First-principles data

Nb₆PdTa [Pm3̄]; DFT-HSE06; density of electronic states g(E) within roughly 0.2 eV on either side of the Fermi level: 1.105 states/eV per atom; Voigt–Reuss–Hill shear modulus: 59.11 GPa; E_Hill: 161.0 GPa; single-crystal elastic constant C11: 280.4 GPa; single-crystal elastic constant C12: 151.6 GPa; single-crystal elastic constant C44: 55.81 GPa
HfNSc₂Zn [P4/mmm]; N12; theoretical bandgap: 0.00 eV
Al₄PdY₂Zn [Amm2]; PET-OMat-S (machine-learned potential); bulk modulus B: 84 GPa
CoF₆Pt [R3̄], under biaxial strain of -0.8% in the (101̄0) plane; r2SCAN+rVV10; magnetic moment: 0.38 Bohr magnetons per atom
BeSe [P3̄m1]; r2SCAN+D3(BJ); cell volume per atom: 18.3 Å³ per atom
alpha-Ti [P63/mmc], -0.8% uniaxial strain along [1-100]; MEAM (force field); strain energy: 0.434 meV atom⁻¹; σ (uniaxial, tension positive): -0.987 GPa
S₂Te [R3̄m], under biaxial strain of -2% in the (0001) plane; vdW-DF3-opt2; lowest zone-centre optic mode frequency (negative when imaginary): 121.5 cm^-1
Ga4AsPSb2 [I-4], +1.5% uniaxial strain along [100], other dimensions held; DFT-HSE06 (remark: without LO-TO splitting); maximum zone-center phonon frequency (no LO-TO splitting): 338 cm^-1
O₆P₂Sr [C2/m]; PBEsol+U; hole effective mass (harmonic mean over directions): 2.570 m₀
C₂MoSi [P6₃mc]; DFT-r2SCAN; formation energy: 0.22 eV atom⁻¹
Au₂CuNiSn₂ [Immm], pressurized to 16 GPa; rev-vdW-DF2; density of electronic states g(E) within roughly 0.2 eV on either side of the Fermi level: 0.371 states/eV per atom
GeSi₇Ti₂W₂ [P4mm]; DFT-HSE06; cell volume per atom: 13.8 Å³ per atom
Ga₂LaMgNi₂ [P3̄m1]; MS-PBEl; cell volume per atom: 17.9 Å³ per atom
Ti6Cu2RuZn3 [Cmmm]; PET-OMat-S (machine-learned potential); cell volume per atom: 15.1 Å³ per atom
Br₂HLu [P6₃/mmc]; vdW-DF-C09; hole effective mass (harmonic mean over directions): 0.858 m₀
AlAs [P42/mnm], -3.6% uniaxial strain along [110]; DFT-HSE06; theoretical bandgap: 1.85 eV [expt.: unstrained AlAs (phase not stated): band gap 2.2 eV (at 0 or 4 K)]
SeSr₃Te₂ [Immm]; DFT-PBEsol; cell volume per atom: 33.9 Å³ per atom
Ca4Au [Pm-3m]; DFT-HSE06; formation energy: -0.28 eV atom⁻¹
Hg₂Pb₂Se₃Te [R3m]; SOGGA; cell volume per atom: 34.3 Å³ per atom
BeGaNbOs [F4̄3m]; DFT-r2SCAN; cell volume per atom: 13.9 Å³ per atom
BrPZn₂ [I4̄2d]; TASK (remark: doubtful); hole effective mass (harmonic mean over directions): 0.773 m₀
Bi₃BrO₄ [P4/mmm]; DFT-PBEsol; Voigt–Reuss–Hill shear modulus: 34.94 GPa; E_Hill: 89.40 GPa; single-crystal elastic constant C11: 148.3 GPa; single-crystal elastic constant C12: 83.59 GPa; single-crystal elastic constant C13: 32.74 GPa
KNbO3 [Amm2], -2.4% biaxial strain in the (001) plane; DFT-r2SCAN (remark: without LO-TO splitting); maximum zone-center phonon frequency (no LO-TO splitting): 645 cm^-1 [expt.: unstrained KNbO3 (orthorhombic perovskite, Amm2): highest zone-centre phonon 600 cm⁻¹ (ceramic, 300 K, Raman)]
NbNi2Al [P4/mmm]; MS-B86bl; formation energy: -0.45 eV atom⁻¹
BiIr₄P₄Sb₃ [P1]; DFT-r2SCAN; highest Γ-point phonon frequency of the simulation cell: 463.6 cm^-1; ΔE_mix vs. P21/c IrSbP and P21/c IrBiP: 6.509 meV atom⁻¹
GaIn₃Se₂Y₄ [Pm], +1.6% [010] uniaxial strain; DFT-HSE06; cell volume per atom: 25.1 Å³ per atom
NiSi₂ [Fm3̄m], (110) in-plane biaxial strain of +2.25%, no out-of-plane cell relaxation; GFN1-xTB (tight binding); lowest zone-centre optic mode frequency (negative when imaginary): 132.2 cm^-1
stannite CdCu₂GeSe₄, under biaxial strain of -1.2% in the (001) plane; evGW0@r2SCAN; theoretical direct band gap: 0.452 eV [expt.: unstrained CdCu2GeSe4 (tetragonal stannite, I-42m): band gap 1.2 eV (single crystal, 300 K, optical absorption)]
MgAl2HfO6 [R3]; DFT-r2SCAN; m_e*: 0.84 m₀
Al₉Sc₂Zr [P3̄m1]; PET-OMAD-S (machine-learned potential); cell volume per atom: 16.9 Å³ per atom
CN₂TaW₂ [C2], pressurized to 5 GPa; TASK; density of electronic states g(E) within roughly 0.2 eV on either side of the Fermi level: 0.294 states/eV per atom
HfMoO₈W [P3m1]; rVV10 (remark: doubtful: it relaxed to a cell whose proportions differ from the given one's by over 8%); cell volume per atom: 16.0 Å³ per atom